Simulation summary

ordered Sn0.125Si0.875C [P3m1], +4.5% shear, axes [0001] and [1-100] by HSE06@PBE → calculated lowest direct bandgap 3.378 eV
YMn3Nb3Ge6 [P6mm], (0001) in-plane biaxial strain of +0.8% by r2SCAN meta-GGA → magnetic moment per atom 0.56 Bohr magnetons per atom
Ge3S2Se [P-3m1] by PBE0@PBE (remark: doubtful: the step to a band edge, which was taken from another method's bands, may not hold here) → calculated band gap Eg 0.28 eV
tetragonal perovskite PbTiO3, (100) in-plane biaxial strain of -0.75% by DFT (PBEsol) (remark: without LO-TO splitting) → highest optical phonon frequency at Γ 651 cm-1 [measured: unstrained PbTiO3 (tetragonal, P4mm): highest zone-centre phonon 794 cm⁻¹ (single crystal, A1(LO3) mode, Raman)]
Ag3Cu2NiSn2 [Amm2], (010) in-plane biaxial strain of -2.25% by PET-OMat-S (machine-learned potential) → cell volume per atom 16.5 Å^3/atom
Li4AgF5 [R-3m], (0001) in-plane biaxial strain of +2% by DFT (PBE) → cell volume per atom 9.9 Å^3/atom
cubic perovskite LaScO3 by SevenNet-0 (machine-learned potential) → cell volume per atom 13.6 Å^3/atom [measured: LaScO3 (Pnma): volume 13.31 Å³/atom (diffraction)]
ordered PbGe0.5Si0.5 [R3m] by PET-OMat-S (machine-learned potential) (remark: without LO-TO splitting) → highest optical phonon frequency at Γ 274 cm-1
Li3InGa2S6, nanosheet by PET-OMat-S (machine-learned potential) → formation energy from the elements -0.83 eV/atom
L10 NiFe [P4/mmm], (100) in-plane biaxial strain of +3% by BLYP → cell volume per atom 12.3 Å^3/atom [measured: unstrained NiFe (P4/mmm): volume 11.49 Å³/atom (diffraction)]
Zr9Fe2Sb4 [P4/mbm] by DFT (PBE) → cell volume per atom 21.4 Å^3/atom
ordered Al0.5Ga1.5O3 [R3], (10-10) in-plane biaxial strain of +0.8% by PBE+D3 → electron effective mass 0.27 m_0
IrPt2PdSi4 [Pm], -0.5% uniaxial strain along [010] by DFT (PBEsol) → cell volume per atom 14.5 Å^3/atom
PdCo2Si6 [P-3m1], (10-10) in-plane biaxial strain of -1.5% by DFT-LDA → electronic DOS in a window of about ±0.2 eV centered on the Fermi energy 0.273 states/eV per atom, strain energy per atom 3.983 meV/atom, average in-plane stress (tensile positive) -2.679 GPa
CdMnZnS3 [Imm2] by DFT-LDA (remark: not the ground state) → formation energy from the elements -0.59 eV/atom
YAl4N5 [R-3m] by DFT (PBE) → cell volume per atom 9.7 Å^3/atom
LuGa2AlO6 [Cm] by HSE06@PBE → calculated lowest direct bandgap 4.655 eV
Co2Sn3O8 [R-3m] by r2SCAN meta-GGA → magnetic moment per atom 0.00 Bohr magnetons per atom
KAu3S2 [C2/m], +1.5% uniaxial strain along [001] by r2SCAN meta-GGA → electron effective mass 0.38 m_0
FeZn3Ni3Ge [P4mm] by DFT (PBEsol) → formation energy from the elements -0.10 eV/atom
ScAlO3 [I4/mcm] by DFT-LDA → formation energy from the elements -3.71 eV/atom
BeCd3S2Se2 [P3m1], (11-20) in-plane biaxial strain of +0.5% by DFT (PBEsol) → unit-cell edge length a 4.037 angstrom, c-axis length 13.52 angstrom, calculated density 4.973 g/cm3, average nearest-neighbor distance 2.408 angstrom, shortest bond length from S to its first coordination sphere 2.076 angstrom, longest S–neighbour distance in the first coordination sphere 2.516 angstrom
LaSi2TaO8 [I-4] by HSE06@PBE → calculated band gap Eg 4.94 eV
Ge2Si [I-4m2], (001) in-plane biaxial strain of +2% by HSE06@PBE → calculated lowest direct bandgap 0.685 eV
Li6CTe [P-6m2] by DFT-LDA → formation energy from the elements -0.15 eV/atom
MgZn2O3 [P3m1], (0001) in-plane biaxial strain of +0.75% by PBE+D3(BJ) → cell volume per atom 12.1 Å^3/atom
Ta2O5 [Cmmm], +1.5% biaxial strain in the (001) plane by DFT (PBE) (remark: without LO-TO splitting) → highest optical phonon frequency at Γ 771 cm-1
CdZnV2O7 [C2] by HSE03 → calculated lowest direct bandgap 3.594 eV
Sn2N2S [P63/mmc] by r2SCAN meta-GGA → cell volume per atom 15.0 Å^3/atom
InB3N4 [P3m1] by r2SCAN meta-GGA → cell volume per atom 8.0 Å^3/atom
L10 PdFe by DFT (PBE) → min. optical phonon freq. at Γ (imag. as negative) 163.4 cm-1
orthorhombic-I HfO2 [Pbca] by r2SCAN meta-GGA (remark: doubtful: it includes the strain energy of another functional's geometry) → formation energy from the elements -3.92 eV/atom [measured: HfO2 (monoclinic, P21/c): formation enthalpy -1144.7 kJ/mol (298 K)]